DFT results

NbTaP₂ (010) surface (Pmm2), 5.0 Å slab by PBEsol => E_vac − E_F 4.60 eV
Co₂BeSi (110) surface (Fm-3m), 9.4 Å slab by PBEsol => E_vac − E_F 5.19 eV
Ba2N (R-3m), (10-11) surface, 10.1 Å film by rev-vdW-DF2 => E_vac − E_F 2.30 eV
W₃GeSi₅ (010) surface (Fmm2), 13.7 Å slab by LDA => E_vac − E_F 4.48 eV
2H-tantalum disulfide, two-dimensional (2D) nanosheet, 4-layer-thick film by vdW-DF-cx => E_vac − E_F 6.12 eV; vs expt.: TaS2 (P63/mmc): work function = 5.6 eV
CoNaF₄ (010) surface (Cmmm), 10.7 Å slab by PBEsol => E_vac − E_F 7.23 eV
L11 CuPt (10-10) surface, 6.3 Å slab by PBE => E_vac − E_F 5.12 eV
InSc₄N₅ (100) surface (C2/m), 18.4 Å slab by PBE => E_vac − E_F 3.03 eV
TiS₂ (titanium disulfide) (P-3m1), two-dimensional (2D) nanosheet, 1 monolayer by LDA (remark: doubtful) => E_vac − E_F 5.87 eV
Ta (tantalum) (Im-3m), (110)-oriented surface, 9.4 Å slab by r2SCAN => E_vac − E_F 4.91 eV; vs expt.: work function = 4.8 eV (bcc, single crystal, (110) face, thermionic emission)
C49 TiSi2 (Cmcm), (001) surface, 7.1 Å film by PBEsol => E_vac − E_F 4.49 eV; vs expt.: TiSi2 (Fddd): work function = 4.53 eV (photoemission in ultrahigh vacuum)
Fe₂SSe (P4mm), two-dimensional (2D) nanosheet, 5-layer-thick film by PBE (remark: doubtful) => E_vac − E_F 4.32 eV